Crystal & Space group & measured & Method & Computed band-gap energy [eV] \\
\hline
Al1 F6 O1 Sb1 & C2/m & - & HSE06 & 5.12 \\
I12 Si1 Zr6 & R$\bar{3}$ & - & HSE06 & 0.34 \\
I2 Pt1 & I4$_1$/a & - & HSE06+D3 & 1.98 \\
Ga1 Sb1 Te1 Zn1 & R3m & - & HSE06 with spin-orbit coupling & 1.05 \\
Bi1 Cl6 K2 Tl1 & Fm$\bar{3}$m & - & HSE06 & 2.44 \\
F1 O1 Rh1 & Pmmn & - & r2SCAN+D4 & 0.55 \\
F2 Hg3 Se2 & I2$_1$3 & - & HSE06 & 2.84 \\
Li2 N2 Ti1 & Pmma & - & HSE06 & 2.47 \\
Ca2ScAsO6 & R-3 & - & HSE06 & 5.59 \\
Ag1 Cl6 Cu1 Ti1 & R3 & - & HSE06 & 1.95 \\
Ba1 Mg2 Sb2 & I4/mmm & - & DD-r2SCANH with spin-orbit coupling & 1.01 \\
BaGa2GeTe6 & P1 & - & r²SCAN & 1.32 \\
KCuSe & P63/mmc & - & HSE06 & 1.30 \\
FeGeO$_3$ clinopyroxene & - & - & r2SCAN+U & 1.22 \\
CaSn & Cmcm & - & HSE06 & 0.00 \\
ordered PIBr & P$\bar{1}$ & - & HSE06 & 2.47 \\
FeAlO3 & R3c & - & r²SCAN & 1.85 \\
Li2MnRhP2 & P4/nmm & - & r²SCAN & 0.00 \\
InTeI & R-3m & - & rev-vdW-DF2 & 0.52 \\
F1 K3 O1 & R3c & - & HSE06 & 2.52 \\
Hf6RuTe2 & P-62m & - & PBE & 0.00 \\
Sr2AlRuO6 & Fm-3m & - & r2SCAN+rVV10 & 0.57 \\
SrLu2Se4 & Pnma & - & HSE06 & 2.17 \\
CdI2-type GeI2 & P-3m1 & band gap 2.59 eV (optical measurement) & HSE06 & 2.60 \\
B1 Cu1 Pt3 & P$\bar{6}$2m & - & r²SCAN & 0.00 \\
ordered NaCuSe$_{0.75}$S$_{0.25}$ & P4mm & - & r²SCAN & 0.68 \\
K1 Mn2 P2 & I4/mmm & - & HSE06 & 0.00 \\
Al1 Br5 Ra2 Se1 & Cc & - & r2SCAN+rVV10 & 3.22 \\
Li1 O4 V1 Zn1 & Cmcm & - & r²SCAN & 3.21 \\
O1 Te2 Ti2 & I4/mmm & - & r²SCAN & 0.21 \\
Al3RhO6 & R3 & - & HSE06 & 4.43 \\
In2Se2S & I41md & - & HSEsol & 2.30 \\